{"compound": "BiO6Sr2Zr", "space_group": "P21/c", "system": "+1.5% uniaxial deformation along [010]", "method": "DFT-r2SCAN", "maximum first-shell Sr–neighbour separation r_max [Å]": 2.975, "average transverse strain [%]": -0.443}
{"compound": "N5Sb3", "space_group": "C2/c", "method": "DFT-r2SCAN", "V/N [Å³/atom]": 17}
{"compound": "CFSr", "space_group": "C2/m", "system": "ε_biax = -3% in the (001) plane", "method": "SCAN+rVV10", "CBM effective mass [mₑ]": 0.86}
{"compound": "sigma-phase AlTa2", "system": "ε = +1% along [100], all other strain components zero", "method": "DFT-PBEsol", "near-Fermi-level density of states (DOS, window half-width ≈ 0.4 eV) [states/eV per atom]": 0.635, "strain energy per atom [meV per atom]": 1.692, "axial stress under uniaxial loading (tensile positive) [GPa]": 3.285}
{"compound": "FeCoPd6", "space_group": "P4/mmm", "system": "-0.75% biaxial strain in the (001) plane", "method": "MS-B86bl", "near-Fermi-level density of states (DOS, window half-width ≈ 0.2 eV) [states/eV per atom]": 0.776, "spin polarisation near the Fermi level [%]": -33.45, "highest spin magnetic moment among all atomic sites [μ_B]": 3.386}
{"compound": "MgO6Sn5", "space_group": "P4mm", "system": "pressurized to 6 GPa", "method": "PET-MAD-S 1.6+D3(BJ) (machine-learned potential)", "V/N [Å³/atom]": 15}
{"compound": "Cs4NbO12Ta3", "space_group": "Im-3m", "method": "DFT-PBEsol", "formation energy [eV atom⁻¹]": -2.5}
{"compound": "Al2GeLa2Pb3", "space_group": "P3m1", "method": "DFT (LDA)", "near-Fermi-level density of states (DOS, window half-width ≈ 0.2 eV) [states/eV per atom]": 0.553}
{"compound": "AgTaO3", "space_group": "Pm-3m", "method": "B3LYP", "bulk modulus B [GPa]": 214}
{"compound": "Mg2GeO4", "space_group": "Fd-3m", "system": "at 10 GPa", "method": "r²SCAN+D3(BJ)", "reciprocal of the direction-averaged inverse hole effective mass [mₑ]": 0.949}
{"compound": "Ca2O6RhZn", "space_group": "C2/m", "system": "pressurized to 10 GPa", "method": "DFT-PBEsol", "reflectance (589 nm) [%]": 18.62, "refractive index at 589 nm": 1.661, "k (589 nm)": 1.041, "refractive index at 193 nm": 1.621, "k (193 nm)": 0.694}
{"compound": "MgTi2Pt9", "space_group": "P4/mmm", "method": "HISS", "V/N [Å³/atom]": 15}
{"compound": "Be4CdS3Te2", "space_group": "Imm2", "method": "DFT-r2SCAN", "Θ_D (elastic) [K]": 377.8}
{"compound": "GaSb", "space_group": "Pa-3", "method": "optPBE-vdW", "near-Fermi-level density of states (DOS, window half-width ≈ 0.4 eV) [states/eV per atom]": 0.218, "modulus of rigidity (Hill average) [GPa]": 25.60, "Young's modulus (Voigt–Reuss–Hill average) [GPa]": 63.69, "elastic stiffness c11 [GPa]": 73.90, "elastic stiffness c12 [GPa]": 25.23, "elastic stiffness c44 [GPa]": 26.48, "observed": "GaSb (F-43m): shear modulus 34 GPa (polycrystal, 298 K); GaSb (zincblende, F-43m): Young's modulus 88 GPa (isotropic polycrystal average)"}
{"compound": "Mg3Y3Au2Cu", "space_group": "P-62m", "system": "+2.4% biaxial strain in the (11-20) plane, other dimensions held", "method": "PET-OMat-S (machine-learned potential)", "strain energy per atom [meV per atom]": 10.28, "⟨σ_∥⟩ (tension positive) [GPa]": 2.906}
{"compound": "ordered Ga0.875Al0.125S", "space_group": "P3m1", "system": "(0001) biaxial strain, ε_∥ = +2%, ε_⊥ = 0", "method": "mBJ", "calculated E_g^dir [eV]": 2.485}
{"compound": "H6NiRb3", "space_group": "Fm-3m", "method": "DFT (LDA)", "V/N [Å³/atom]": 15}
{"compound": "AgCu", "space_group": "P4/mmm", "method": "DFT-PBEsol", "mass per unit volume [g/cc]": 10.12, "average nearest-neighbor distance ⟨d_NN⟩ [Å]": 2.691, "a-axis length [Å]": 2.748, "c-axis lattice parameter [Å]": 3.725, "average distance from the Ag site to its 12 nearest neighbors [Å]": 2.710, "observed": "AgCu (amorphous): density 9.75 g/cm³ (metallic glass)"}
{"compound": "OZn", "space_group": "P3m1", "system": "-1.2% uniaxial deformation along [11-20]", "method": "PET-MAD-S 1.6 (machine-learned potential)", "V/N [Å³/atom]": 12, "observed": "unstrained OZn (P63mc): volume 11.80 Å³/atom (diffraction)"}
{"compound": "Co4Fe4Ge3Si", "space_group": "Pm", "method": "HSE12s", "highest spin magnetic moment among all atomic sites [μ_B]": 3.224}
{"compound": "Ta4IrCu3Al4", "space_group": "Amm2", "system": "at 10 GPa", "method": "DFT-r2SCAN", "a-axis length [Å]": 7.958, "b-axis lattice constant [Å]": 4.953, "c-axis lattice parameter [Å]": 8.502, "mass per unit volume [g/cc]": 12.04, "average nearest-neighbor distance ⟨d_NN⟩ [Å]": 2.534, "average distance from the Ir site to its 12 nearest neighbors [Å]": 2.659}
{"compound": "AgIr4Pt2Ru", "space_group": "R-3m", "method": "DFT-PBEsol", "formation energy [eV atom⁻¹]": 0.5}
{"compound": "InO6Sc2Ti", "space_group": "R3", "method": "DFT-PBEsol", "formation energy [eV atom⁻¹]": -2.9}
{"compound": "AgCaLaSSe2", "space_group": "Cmcm", "method": "DFT-PBEsol", "Θ_D (elastic) [K]": 227.3}
{"compound": "Ti7Ni", "space_group": "I4/mmm", "method": "MACE-MPA-0 (machine-learned potential)", "softest optical mode frequency at q = 0 (negative if unstable) [cm⁻¹]": 56.60}
{"compound": "AlNbO6Pb2", "space_group": "Amm2", "method": "DFT-PBEsol", "formation energy [eV atom⁻¹]": -2.2}
{"compound": "Al4CoCu5", "space_group": "P4/mmm", "method": "DFT-r2SCAN", "remark": "doubtful: it relaxed to a cell whose proportions differ from the given one's by over 8%", "calculated bandgap [eV]": 0.0}
{"compound": "Ge2La2OY2", "space_group": "I4/mmm", "method": "SevenNet-0 (machine-learned potential)", "modulus of rigidity (Hill average) [GPa]": 19.10, "Young's modulus (Voigt–Reuss–Hill average) [GPa]": 52.79, "elastic stiffness c11 [GPa]": 143.7, "elastic stiffness c12 [GPa]": 77.50, "elastic stiffness c13 [GPa]": 47.84, "elastic stiffness c33 [GPa]": 81.75}
{"compound": "H2InCl5", "space_group": "P1", "method": "rev-vdW-DF2", "V/N [Å³/atom]": 24}
{"compound": "KSbTe2", "space_group": "R3m", "method": "PBE0", "calculated bandgap [eV]": 1.7}
{"compound": "Ga6AsSb5", "space_group": "R3", "method": "PET-OMAD-S (machine-learned potential)", "elastic stiffness c44 [GPa]": 23.76, "polycrystalline Poisson's ratio ν (Hill average)": 0.262, "empirically predicted hardness H_V [GPa]": 4.272, "isotropic aggregate V_P [km/s]": 3.972, "v_t (polycrystal) [km/s]": 2.256, "Θ_D (elastic) [K]": 247.6}
{"compound": "Co4Ir3Rh", "space_group": "P4mm", "method": "optB88-vdW", "near-Fermi-level density of states (DOS, window half-width ≈ 0.2 eV) [states/eV per atom]": 1.394, "spin polarisation near the Fermi level [%]": -19.01, "highest spin magnetic moment among all atomic sites [μ_B]": 1.661}